Calculated properties

PET-OMat-S+D3(BJ) (machine-learned potential) predicts that SnO in Pmn21, orthorhombic (uniaxial [001] strain of +0.5%) has a cell volume per atom of 18.1 Å³/atom. Experimentally, unstrained SnO (P4/nmm) has a volume of 17.46 Å³/atom (diffraction).
r²SCAN gives Cu3Al in Pmmn (-2% biaxial strain in the (001) plane) a cell volume per atom of 11.8 Å³/atom.
SevenNet-0 (machine-learned potential) gives Hg2Cd2SeSTe2 in Pmm2, orthorhombic a cell volume per atom of 32.5 Å³/atom.
PBE gives TiMgO3 in I4/mcm, tetragonal (at a pressure of 4 GPa) a cell volume per atom of 10.4 Å³/atom. Experimentally, TiMgO3 (R-3) at ambient pressure has a volume of 10.25 Å³/atom (diffraction).
GFN1-xTB (tight binding) gives Ti6CN5 in C2/m, monoclinic (biaxially strained by +0.75% in the (100) plane) a cell volume per atom of 9.4 Å³/atom.
PET-MAD-S 1.6 (machine-learned potential) predicts that PbSc2 in P63/mmc, hexagonal has a cell volume per atom of 23.4 Å³/atom.
MACE-MPA-0 (machine-learned potential) gives ScY2LaO6 in R3, rhombohedral a cell volume per atom of 14.6 Å³/atom.
PBE predicts that Rh in Fm-3m has a cell volume per atom of 14.0 Å³/atom. As measured, it has a volume of 13.75 Å³/atom (diffraction).
PET-OMat-S (machine-learned potential) gives In3Au2CuSn6 in P-3m1 a cell volume per atom of 27.2 Å³/atom.
PBE predicts that merenskyite (PdTe2) (biaxially strained by -0.8% in the (0001) plane) has a cell volume per atom of 25.4 Å³/atom. In experiments on unstrained PdTe2 (P-3m1), the volume is 23.90 Å³/atom (113 K, diffraction).
MACE-MPA-0 (machine-learned potential) gives Sn3Si7 in R3m (+0.75% biaxial strain in the (0001) plane) a cell volume per atom of 24.9 Å³/atom.
EAM (force field) gives Ru (biaxially strained by -0.75% in the (10-10) plane) a cell volume per atom of 13.5 Å³/atom. Experiment gives unstrained Ru (P63/mmc) a volume of 13.55 Å³/atom (diffraction).